| formula | symmetry | lab value | functional | result |
|---|---|---|---|---|
| Eu2 Ni3 Si5 | #72 | - | DFT (PBE) | largest atomic magnetic moment 6.53 μ_B; magnetization 0.00 T; absolute DOS spin polarization at EF 0.0 %; energy of the lowest non-ferromagnetic order relative to the ferromagnetic state -14 meV per magnetic atom |
| SrEuAs2 | P-62m | - | r2SCAN+rVV10 | formation energy from the elements -1.32 eV atom⁻¹ |
| Al4 C4 Ti1 | #164 | - | DFT (PBE) | G 111 GPa; Young's modulus of elasticity 275 GPa |
| Ni2MnGe | Pmmn | - | DFT (r2SCAN) | net magnetic moment μ 1.12 Bohr magnetons per atom |
| yttrium oxytungstate | #4 | - | DFT (PBE) | net magnetic moment μ 0.00 Bohr magnetons per atom |
| B5 Ca2 Ru3 | #5 | - | DFT (PBE) | mass density 5.21 g/cm3; decomposition energy (negative if stable) -99 meV/atom; atomisation energy per atom 5.93 eV atom⁻¹; density of states at the Fermi energy 0.26 per eV per atom |
| Li2NiFe3F12 | Cmm2 | - | r2SCAN+U | mass density 3.91 g/cm3; decomposition energy (negative if stable) 0 meV/atom |
| Cl6 Li1 Na1 V2 | #149 | - | DFT (PBE) | largest atomic magnetic moment 2.27 μ_B; magnetization 0.00 T; energy of the lowest non-ferromagnetic order relative to the ferromagnetic state -213 meV per magnetic atom |
| ordered Zr0.5Ti0.5F3 | #225 | - | DFT (r2SCAN) | largest atomic magnetic moment 1.27 μ_B; magnetization 0.00 T; energy of the lowest non-ferromagnetic order relative to the ferromagnetic state -18.5 meV per magnetic atom |
| I1 Na5 O6 | #12 | - | DFT (r2SCAN) | V/N 12.2 Å^3/atom |
| Ag2Ba2CoO2Se2 | I4/mmm | ordered moment 3.97 μB (for Co, 5 K, powder neutron diffraction) | DFT (r2SCAN) | largest atomic magnetic moment 2.44 μ_B |
| F1 Gd1 O5 U2 | #44 | - | hybrid DFT (HSE06) | net magnetic moment μ 0.33 Bohr magnetons per atom |
| Ag1 Tl3 | #221 | - | DFT (r2SCAN) | formation energy from the elements 0.14 eV atom⁻¹ |
| Na2BeO2 | Ibam | Na2BeO2 (P21): volume 11.89 Å³/atom (diffraction) | DFT (PBE) | V/N 10.6 Å^3/atom |
| K2Tl3Mo2I11 | C2/m | - | r2SCAN+rVV10 | formation energy from the elements -0.71 eV atom⁻¹ |
| Cs3LiAu4 | I-43m | - | DFT (PBE) | V/N 40.3 Å^3/atom |